{"formula": "Al2C (aluminum carbide)", "sg": "P63/mmc, no. 194", "case": "NSP calculation", "xc": "r2SCAN", "cell volume per atom [Å3/atom]": 13}
{"formula": "Cu3Co6Se8 (copper cobalt selenide)", "sg": "R-3m, no. 166", "xc": "r2SCAN", "cell volume per atom [Å3/atom]": 19}
{"formula": "TiNbCrMnNi", "sg": "Cm, no. 8", "xc": "r2SCAN", "cell volume per atom [Å3/atom]": 14}
{"formula": "In2TeS2", "sg": "I41md, no. 109", "xc": "r2SCAN+rVV10", "cell volume per atom [Å3/atom]": 31}
{"formula": "Fe2Ga2Ge3 (iron gallium germanide)", "sg": "P-4m2, no. 115", "xc": "r2SCAN", "cell volume per atom [Å3/atom]": 18}
{"formula": "Fe-Sn compound Fe3Sn", "sg": "Pmmn, no. 59", "experiment": "Fe3Sn (P63/mmc): volume = 13.98 Å³/atom (diffraction)", "xc": "r2SCAN", "cell volume per atom [Å3/atom]": 14}
{"formula": "Co2SiPN4", "sg": "I-4, no. 82", "xc": "r2SCAN", "cell volume per atom [Å3/atom]": 10}
{"formula": "TiVMoSe5", "sg": "P-1", "xc": "r2SCAN+rVV10", "cell volume per atom [Å3/atom]": 20}
{"formula": "GaMo3N5 (gallium molybdenum nitride)", "sg": "Cmcm, no. 63", "xc": "r2SCAN", "cell volume per atom [Å3/atom]": 10}
{"formula": "Ta3AgSi (tantalum silver silicide)", "sg": "P4/mbm, no. 127", "xc": "r2SCAN", "cell volume per atom [Å3/atom]": 17}
{"formula": "Rh3F4 (rhodium fluoride)", "sg": "P1, no. 1", "xc": "r2SCAN", "cell volume per atom [Å3/atom]": 12}
{"formula": "Li2MgFeO4 (lithium magnesium iron oxide)", "sg": "Pmn21, no. 31", "xc": "r2SCAN+U", "cell volume per atom [Å3/atom]": 11}